DFT results

When IrV3O9 (C2/c, No. 15) is calculated with r²SCAN+U, the elastic constant (C44) is 22.0 GPa, the elastic constant (C55) is 38.8 GPa, the elastic constant (C66) is 38.0 GPa, the elastic constant (C15) is -4.6 GPa, the elastic constant (C25) is 9.3 GPa and the elastic constant (C35) is 8.4 GPa.
When Ag2IrF7 (C2/c, No. 15) is calculated with r²SCAN shifted to the HSE06 gap, the refractive index at long wavelengths is 1.95, the electronic permittivity is 3.79, the refractive index at 589 nm is 2.10, the birefringence at long wavelengths is 0.245, the birefringence at 589 nm is 0.388 and the onset of direct absorption at 1 per μm is 2.57 eV.
We ran r2SCAN on Fr2Zn2Se3 (C2/m) and found that its r2SCAN gap without the coupling is 1.63 eV.
Experimentally, Li3TaO4 (C2/c) has a volume of 9.43 Å³/atom (293 K, diffraction). When Li3TaO4 (I4/mmm) is calculated with r2SCAN, the volume is 9 Å³/atom.
We ran HSE06 on Sr2AuP (R3m, No. 160) and found that its calculated least direct gap is 0.97 eV, its calculated band gap with spin-orbit coupling is 0.78 eV and its calculated least direct gap with spin-orbit coupling is 0.93 eV.
We ran r²SCAN+rVV10 on BaPtAs2 (P2/m, No. 10) and found that its elastic constant (C44) is 33.5 GPa, its elastic constant (C55) is 28.8 GPa, its elastic constant (C66) is 64.2 GPa, its elastic constant (C15) is -17.0 GPa, its elastic constant (C25) is -30.2 GPa and its elastic constant (C35) is 0.6 GPa.
When Ag2CuCl6 (P21/c, No. 14) is calculated with r²SCAN+U+rVV10, the nearest neighbours (Cu–Cl) is 2.27 Å and the nearest neighbours (Ag–Cl) is 2.41 Å.
When Fe2IrPd (P4/mmm, No. 123) is calculated with r2SCAN, the electrons per atom (filled shells, Fe 3d) is 6.5, the band centre from the Fermi level (filled shells, Fe 3d) is -3.73 eV, the electrons per atom (filled shells, Ir 5d) is 8.1, the band centre from the Fermi level (filled shells, Ir 5d) is -3.56 eV, the electrons per atom (filled shells, Pd 4d) is 9.3 and the band centre from the Fermi level (filled shells, Pd 4d) is -3.50 eV.
We ran r2SCAN on YScZnGa (F-43m, No. 216) and found that its electrons per atom (filled shells, Ga 4s) is 1.3, its band centre from the Fermi level (filled shells, Ga 4s) is -6.49 eV, its electrons per atom (filled shells, Ga 4p) is 2.7 and its band centre from the Fermi level (filled shells, Ga 4p) is -2.09 eV.
When LiGaSeS (Cc, No. 9) is calculated with r²SCAN shifted to the HSE06 gap, the onset of direct absorption at 1 per μm is 3.70 eV, the calculated onset above band gap is 0.09 eV, the onset of direct absorption at 10 per μm is 4.23 eV, the direct absorption at 589 nm is 0.00 per μm and the efficiency of an ideal solar cell 0.5 μm thick by direct absorption is 0.6 %.
When ZrAu6Al (C2/m, No. 12) is calculated with r2SCAN, the states at the Fermi level per eV per atom of its element (Zr 4d) is 0.74, the states at the Fermi level per eV per atom of its element (Au 5d) is 0.065 and the states at the Fermi level per eV per atom of its element (Al 3p) is 0.25.
When La4Y5 (I4/mmm, No. 139) is calculated with r2SCAN, the resistivity times mean free path along worst axis is 36.8 ×10⁻¹⁶ Ω m² and the spin polarisation of current is 11 %.